BiIn2GaO6 (space group R3)
functional: MACE-MPA-0+D3(BJ) (machine-learned potential)
lowest ω_opt(Γ) (< 0 if imaginary): 105.5 cm^-1

ScGa3B3 (space group R3m)
functional: MACE-MPA-0 (machine-learned potential)
volume per atom: 16.2 Å³/atom

ScPb2SbO6 (space group Fm-3m)
functional: SevenNet-0 (machine-learned potential)
GH: 74.13 GPa
aggregate Young's modulus Y (VRH): 190.2 GPa
elastic constant C11: 257.2 GPa
elastic constant C12: 90.61 GPa
elastic constant C44: 68.58 GPa
Poisson's ratio (Hill): 0.283

palladium (space group Fm-3m)
functional: DFT-LDA
elastic constant C44: 84.22 GPa
Poisson's ratio (Hill): 0.390
polycrystalline longitudinal sound velocity: 4.936 km s⁻¹
polycrystalline transverse sound velocity: 2.097 km s⁻¹
elastic Debye temperature θD: 292.1 K
experiment: C44 71.6 GPa (single crystal, 298 K), Poisson's ratio 0.39 (296 K, annealed), longitudinal speed of sound 4.68 km/s, transverse speed of sound 1.932 km/s (polycrystal, 293 K), Debye temperature 275 K (from elastic constants, elastic constants extrapolated to 0 K)